DFT results

According to HSE06, ordered Cs0.5Li3.5P2O7 in P-1 has a calculated min. direct gap of 7.27 eV.

According to HSE06, tetradymite Bi2Te2S has a calculated min. direct gap of 0.84 eV and a calculated band gap with SOC of 0.10 eV. As measured, it has a band gap of 0.22 eV (polycrystal, from the Seebeck coefficient against temperature).

According to HSE06, pyrite-type magnesium ditelluride has a calculated min. direct gap of 1.91 eV, a calculated band gap with SOC of 1.81 eV, a calculated density of 5.28 g/cm^3 and a ΔE vs. competing phases of -21 meV atom⁻¹.

At the HSE06 level, Li2Ga7 intermetallic in R3m shows a calculated min. direct gap of 0.87 eV and a calculated band gap with SOC of 0.18 eV.

At the HSE06 level, double perovskite calcium orthotellurate shows a calculated min. direct gap of 5.88 eV.

According to HSE06, Y2Se3 in Fddd has a calculated min. direct gap of 2.21 eV, a calculated density of 4.74 g/cm^3 and a ΔE vs. competing phases of -101 meV atom⁻¹. In experiments on it, the density is 5.13 g/cm³.

According to HSE06, CaMgZnP2 (calcium magnesium zinc phosphide) in P3m1 has a calculated min. direct gap of 2.27 eV.

According to HSE06, TlAuBr4 (thallium gold bromide) in C2/c has a calculated min. direct gap of 2.18 eV and a calculated band gap with SOC of 2.06 eV.

According to HSE06, Ag2CdGeTe4 in I-4 has a calculated min. direct gap of 0.82 eV and a calculated band gap with SOC of 0.57 eV.

At the HSE06 level, ordered CuGa0.5Al0.5S2 in I-4 shows a calculated min. direct gap of 2.61 eV, a calculated density of 3.88 g/cm^3 and a ΔE vs. competing phases of 1 meV atom⁻¹.

At the HSE06 level, perovskite MnVO3 in Pnma shows a calculated min. direct gap of 1.95 eV, a calculated density of 5.16 g/cm^3 and a ΔE vs. competing phases of 76 meV atom⁻¹.

According to HSE06, Ba3Al2P4 (barium aluminum phosphide) in Pnma has a calculated min. direct gap of 2.02 eV and a calculated band gap with SOC of 2.01 eV.